Task: estimate the DFT-PBEsol result for the (100) surface of ScTaB2 in Pmn21 (9.4 Å film).
Answer: surface energy 2.90 J/m²

Q: What does SevenNet-l3i5 (machine-learned potential) give for ordered Mg0.5Zn0.5SiP2 in P2_1, monoclinic?
A: The energy of formation is -0.38 eV per atom.

Q: What does DFT-PBEsol give for cubic CdTe?
A: The lattice constant a is 6.493 Å, the density is 5.824 g/cm³, the mean distance to the nearest neighbour is 2.812 Å and the shortest distance between two atoms is 2.812 Å.
Experiment gives it a = 6.482 Å (zinc blende) and a density of 5.85 g/cm³ (300 K).

Task: estimate the DFT (LDA) result for the ε-CoSi (001) surface (4.4 Å film) (remark: doubtful: it includes the strain energy of another functional's geometry).
Answer: surface energy 2.31 J/m²

Task: estimate the DFT-PBEsol result for the KLuF4 (11-20) surface in R-3m, rhombohedral (7.8 Å film).
Answer: mean distance to the nearest neighbour 2.210 Å, distance between the film's outermost nuclei 6.320 Å and shortest distance between two atoms 2.080 Å

Q: What does DFT-PBEsol give for a (001) thin film of Mo (about 8 Å thick, with W for the outermost Mo)?
A: The work function is 4.32 eV.

Q: What does MACE-MPA-0 (machine-learned potential) give for ordered Hf0.5Zr0.5GeO4 in Pm, monoclinic?
A: The highest zone-centre vibration of the computed cell is 932.9 cm⁻¹ and the energy of mixing from HfGeO4 and ZrGeO4 in the Pmn21 structure is 1.547 meV/atom.

Task: estimate the DFT-PBE result for the (010) surface of Hf2ZrCN2 in Imm2 (6.8 Å film).
Answer: work function 2.52 eV

Q: What does HSE06@PBE give for an atomically thin sheet of MoSeS in P-3m1, trigonal (1 layer)?
A: The theoretical smallest direct gap is 2.311 eV.

Task: estimate the DFT-r2SCAN result for Ta3Nb4VN8 in Cm, monoclinic.
Answer: density of states within about 0.4 eV of the Fermi level 0.094 states/eV per atom

Task: estimate the PET-OMat-S (machine-learned potential) result for the ordered ZnS0.75Se0.25 (11-20) surface in P3m1, trigonal (3.8 Å film).
Answer: surface energy 0.27 J/m²

Task: estimate the vdW-DF result for W substituting for Nb in SbNbS4 in P-6m2 (25% W) (remark: doubtful).
Answer: density of states within about 0.4 eV of the Fermi level 0.486 states/eV per atom

Q: What does DFT-r2SCAN give for an atomically thin sheet of SnBiSbTe4 in R3m, rhombohedral (2 layers) (remark: doubtful)?
A: The ionization potential is 4.97 eV.

Task: estimate the r²SCAN+rVV10+SOC result for neutral S_Se (site 1 of 2) in ordered HfS0.5SeTe0.5 in P3m1, trigonal (24-atom cell) (remark: doubtful).
Answer: density of states within about 0.4 eV of the Fermi level 0.129 states/eV per atom

Q: What does r²SCAN+rVV10 give for Pb_Al (site 2 of 3) in Ga3Al3N5P in P3m1, trigonal (1 in 9)?
A: The density of states within about 0.4 eV of the Fermi level is 0.090 states/eV per atom.

Task: estimate the DFT-r2SCAN result for the TiCoSi (100) surface in Pnma, orthorhombic (9.2 Å film) (remark: doubtful: it includes the strain energy of another functional's geometry).
Answer: surface energy 2.78 J/m²

Task: estimate the DFT (LDA) result for the ordered Mg0.25Cd0.25Zn0.5O (11-20) surface in P3m1, trigonal (6.6 Å film).
Answer: theoretical smallest direct gap 1.384 eV

Task: estimate the optB88-vdW result for the (10-10) surface of CoNi in R-3m (4.2 Å film).
Answer: net moment 1.25 μB per atom

Q: What does DFT-PBEsol give for the (010) facet of diaspore (HAlO2) (5.7 Å film)?
A: The distance between the film's outermost nuclei is 4.867 Å and the shortest distance between two atoms is 1.032 Å.

Task: estimate the DFT-PBEsol result for the (001) surface of Ti in Fm-3m (4.1 Å film).
Answer: mean distance to the nearest neighbour 2.692 Å, distance between the film's outermost nuclei 1.770 Å and shortest distance between two atoms 2.692 Å

Q: What does DFT-PBE give for the (110) surface of zinc-blende GaAs in F-43m (4.0 Å film)?
A: The ionization potential is 5.08 eV.
Experiment gives it an ionisation energy of 5.4 eV (single crystal, (110) face, cleaved surface, photoelectric yield spectra).

Q: What does DFT-PBE give for the CsInI2 (10-10) surface in P-3m1, trigonal (17.9 Å film)?
A: The ionization potential is 5.16 eV.

Task: estimate the DFT-PBE result for a (001) film of AlAs (about 8 Å thick, with Ga for the outermost Al).
Answer: density of states within about 0.2 eV of the Fermi level 0.453 states/eV per atom

Task: estimate the DFT-PBE result for GaB2As3 in Imm2, orthorhombic.
Answer: theoretical band gap 0.51 eV